Simulation summary

We ran PET-OMat-S (machine-learned potential) on BiFeTe3 (Pm-3m) and found that its K0 is 55 GPa. When Ba2CaTi3O9 (Amm2) ((001)-plane biaxial strain: +1.5%, cell clamped out of plane) is calculated with PBE, the theoretical band gap is 2.34 eV. When Y4Ti3SnO14 (R-3m) (+1.5% shear strain between [1-100] and [11-20]) is calculated with r2SCAN, the strain energy is 0.955 meV atom⁻¹ and the tangential stress is 1.680 GPa. We ran PBEsol on W2MoN3 (R3) ((0001) plane strained biaxially by -1.6%) and found that its mean density of states in a window of roughly ±0.4 eV centred on EF is 0.641 states/eV per atom, its strain energy is 8.488 meV atom⁻¹ and its mean in-plane normal stress in the tension-positive convention is -7.031 GPa. We ran AM05 on Li2Pt7Pd7 (Cm) ((010) plane strained biaxially by +1.6%) and found that its mean density of states in a window of roughly ±0.4 eV centred on EF is 1.114 states/eV per atom. When GaAlAsSb (P3m1) (uniaxial [1-100] strain of +2.4%) is calculated with PBE, the ⟨ε⊥⟩ is -0.527 %. Experimentally, SiC (F-43m) has a volume of 10.35 Å³/atom (diffraction). When zinc blende carborundum is calculated with SevenNet-l3i5 (machine-learned potential), the mean atomic volume is 10.5 Å³/atom. When RuC2 (Pmmn) is calculated with PBEsol (remark: doubtful: it includes the strain energy of another functional's geometry), the E_form is 0.52 eV per atom. When SiGe2N4 (P2_1/m) ((010) plane strained biaxially by +1%) is calculated with PET-OMat-S (machine-learned potential), the strain energy is 3.158 meV atom⁻¹ and the mean in-plane normal stress in the tension-positive convention is 4.192 GPa. When magnetite (Fe3O4) (Fd-3m) is calculated with r2SCAN (remark: doubtful: the average over energy may be far from the value at the Fermi level itself, and can even change the other way), the spin polarisation in the vicinity of the Fermi level is -73.00 %. When Sr2TiN2Br2 (I4/mmm) (at 5 GPa) is calculated with PBE, the mean atomic volume is 18.8 Å³/atom. We ran PBEsol on yavapaiite-type BaMoP2O8 ((001) plane strained biaxially by +1.6%) and found that its longest O bond length in the first coordination shell is 1.567 angstrom and its lattice strain perpendicular to the (001) planes is -1.311 %. When selenium(IV) chloride (P2_12_12_1) is calculated with LDA, the CBM effective mass is 0.75 m_0. We ran PBE+D3(BJ) on WSSe (Cm) (uniaxial [010] strain of -1.5%) and found that its unit-cell edge length a is 12.72 angstrom, its unit-cell parameter b is 3.172 angstrom, its c is 5.588 angstrom, its calculated density is 8.803 g/cm3, its mean nearest-neighbour distance is 2.445 angstrom and its shortest center-to-vertex distance in the S coordination polyhedron is 2.406 angstrom. We ran PBE on YSc3GaN5 (Cm) and found that its harmonic mean of the directional hole effective masses is 0.588 m_0. We ran PBE on SnSiO4 (P2) ((001)-plane biaxial strain: +2%, cell clamped out of plane) and found that its theoretical Eg (direct) is 2.628 eV. When ZrTi3O8 (P-4m2) ((001) plane strained biaxially by +2.4%) is calculated with PBE, the unit-cell edge length a is 3.954 angstrom, the c is 9.701 angstrom, the calculated density is 3.973 g/cm3, the mean nearest-neighbour distance is 1.979 angstrom, the shortest center-to-vertex distance in the Zr coordination polyhedron is 2.055 angstrom and the longest Zr bond length in the first coordination shell is 2.178 angstrom. We ran WC on a sheet of Bi2Te2Se (+1% biaxial strain in its plane) (remark: doubtful) and found that its conduction band minimum below the vacuum level is 5.45 eV. When WMoO6 (P4cc) ((110) plane strained biaxially by +2%) is calculated with PET-OMat-S (machine-learned potential), the strain energy is 8.408 meV atom⁻¹ and the mean in-plane normal stress in the tension-positive convention is 5.099 GPa. When AgInPCl (P3m1) ((10-10) plane strained biaxially by +1.5%) is calculated with HSE06@PBE, the theoretical Eg (direct) is 1.384 eV. We ran r2SCAN on KLaHf2Se6 (P4/mmm) and found that its E_form is -1.58 eV per atom. When InGaNAs (P3m1) (uniaxial [1-100] strain of +3.6%) is calculated with AM05, the mean atomic volume is 19.4 Å³/atom. We ran r2SCAN on a free-standing 2D crystal of boron antimonide and found that its conduction band minimum below the vacuum level is 4.21 eV. We ran GFN1-xTB (tight binding) on Ga2AlPAs2 (Pm) (+1% biaxial strain in the (001) plane) and found that its strain energy is 1.747 meV atom⁻¹ and its mean in-plane normal stress in the tension-positive convention is 1.232 GPa.